DFT results

- vanadium(II) chloride (space group C2/m): r2SCAN0 calculated bandgap 5.8 eV
- SiGe₇ (space group P3m1), under uniaxial strain of -4.5% in the [0001] direction: Tersoff (force field) wavenumber of the lowest-lying optical phonon at the Brillouin zone centre (negative if imaginary) 68.93 cm^-1
- TiNbRu4Al2 (space group P4/mmm), +2% biaxial strain in the (001) plane: DFT-r2SCAN lattice strain Δd/d0 of the (001) planes -1.490 %
- GdCr₂Cu₄Ge₆ (space group Cmm2): PBE+U a-axis length 5.168 Å, b lattice parameter 9.201 Å, unit cell dimension c 8.311 Å
- PdPtCu6 (space group Fm-3m): EAM (force field) volume per atom 12 Å³ per atom
- ScZnTlC₂ (space group P4̄m2), in the ScZnInC₂ lattice: DFT-PBEsol mean NN distance 2.226 Å, average of the 6 shortest interatomic distances from the Tl site 2.512 Å
- rock-salt sodium hydride, (001)-plane biaxial strain: -2.25%: HSE06@PBE calculated minimum vertical band gap 5.841 eV
- B3P2As (space group Imm2): DFT-r2SCAN calculated minimum vertical band gap 2.054 eV
- InGaSb₂ (space group P3m1): DFT-PBE wavenumber of the lowest-lying optical phonon at the Brillouin zone centre (negative if imaginary) 32.80 cm^-1
- tausonite (strontium titanate), biaxially strained by +1.5% in the (001) plane, cell otherwise fixed: DFT-HSE06 calculated bandgap 3.2 eV [observed: unstrained SrTiO3 (Pm-3m): band gap = 3.2 eV (298 K)]
- KNa2LiO2 (space group I4mm): DFT-PBEsol (remark: doubtful: the cell is unstable against strain in DFT) elastic tensor component C11 64.73 GPa, elastic tensor component C12 0.86 GPa, elastic tensor component C13 25.32 GPa, elastic tensor component C33 62.04 GPa, elastic tensor component C44 -6.27 GPa
- magnesium niobate (space group P4̄2₁m), under uniaxial strain of +0.75% in the [110] direction: DFT-PBE a-axis length 4.778 Å, unit cell dimension c 9.349 Å, theoretical density 4.764 g cm⁻³, mean NN distance 1.937 Å, minimum first-shell distance around O 1.835 Å, longest O–neighbour distance in the first coordination sphere 2.240 Å [observed: unstrained MgNb2O6 (columbite, Pbcn): density = 5.04 g/cm³]
- Hg₂CdSeTe₂ (space group I4̄m2): SevenNet-l3i5 (machine-learned potential) elastic tensor component C44 17.76 GPa
- ZrWN₂ (space group P6̄), (0001)-plane biaxial strain: -1%: DFT-r2SCAN density of states N(E) averaged over approximately EF ± 0.4 eV 0.149 states/eV per atom, energy difference ΔE with respect to the unstrained lattice 4.840 meV/atom, average of the two in-plane principal stresses (tension taken as positive) -6.340 GPa
- boron phosphide (space group P6̄m2): r2SCAN+rVV10 Hill shear modulus 46.83 GPa, aggregate Young's modulus Y (VRH) 115.0 GPa, energy relative to the P63/mmc phase 4.50 meV/atom, ν_VRH 0.228 [observed: BP (F-43m): shear modulus = 136 GPa, Young's modulus = 362 GPa (polycrystal, nanoindentation), Poisson's ratio = 0.19]
- Na₃AsSe₄ (space group I4̄3m): DFT-PBEsol (remark: without LO-TO splitting) highest-frequency Γ mode without LO–TO splitting 279 cm^-1
- SbFeO₃ (space group P4mm): DFT (LDA) highest spin moment of any atom 3.327 μ_B
- Ge₈SSe₇ (space group Pm), (001)-plane biaxial strain: +3%: rev-vdW-DF2 volume per atom 24 Å³ per atom
- KLiH₂Te₂ (space group Pm): HSE06@PBE calculated minimum vertical band gap 3.111 eV
- Pb3Se2Te (space group C2/c): GFN1-xTB (tight binding) volume per atom 27 Å³ per atom
- Ti₄Nb₄Si₅Ge₃ (space group Pm): PET-OMat-S (machine-learned potential) volume per atom 16 Å³ per atom
- Nb2RuCo3 (space group P63/mmc): PET-OMat-S (machine-learned potential) elastic tensor component C44 69.70 GPa, ν_VRH 0.325, aggregate compressional wave velocity VP 5.901 km s⁻¹, polycrystalline transverse sound velocity 3.003 km s⁻¹, θD^el 422.0 K
- Sn₂GeSi₃N₈ (space group Pm), (001)-plane biaxial strain: +2.25%: PW91 calculated minimum vertical band gap 1.965 eV
- In₃Sb₂As (space group C222₁): SevenNet-l3i5 (machine-learned potential) E_f -0.2 eV/atom
- SnSiO₄ (space group Cmmm): rSCAN (remark: doubtful: it includes the strain energy of another functional's geometry) E_f -2.2 eV/atom
- kesterite-type Cu₂ZnGeTe₄, (001)-plane biaxial strain: +0.8%: DFT-HSE06 calculated minimum vertical band gap 0.633 eV
- Ga₅B₂N₇ (space group R3m): PET-OMat-S (machine-learned potential) elastic tensor component C44 94.56 GPa, ν_VRH 0.408, empirical-model Hv 5.859 GPa
- Ni4PdCuSn2 (space group R-3m): MACE-MPA-0 (machine-learned potential) Hill shear modulus 28.21 GPa, aggregate Young's modulus Y (VRH) 79.72 GPa, elastic tensor component C11 244.5 GPa, elastic tensor component C12 126.9 GPa, elastic tensor component C13 92.96 GPa, elastic tensor component C33 263.8 GPa
- vanadium disulfide, two-dimensional structure: RPBE (remark: doubtful: the gap is so narrow that the bands may be crossed or inverted) calculated bandgap 0.1 eV
- GaAl₂Sb₃ (space group P3m1): DFT (LDA) bulk modulus B0 56 GPa
- PbMgBr2I2 (space group Pmm2): PBE+D3(BJ) theoretical density 4.539 g cm⁻³, mean NN distance 2.793 Å, a-axis length 4.336 Å, b lattice parameter 4.628 Å, unit cell dimension c 11.76 Å, average of the 4 shortest interatomic distances from the Pb site 2.993 Å
- RhPtCuAl (space group F-43m), at 3 GPa: SevenNet-0 (machine-learned potential) volume per atom 14 Å³ per atom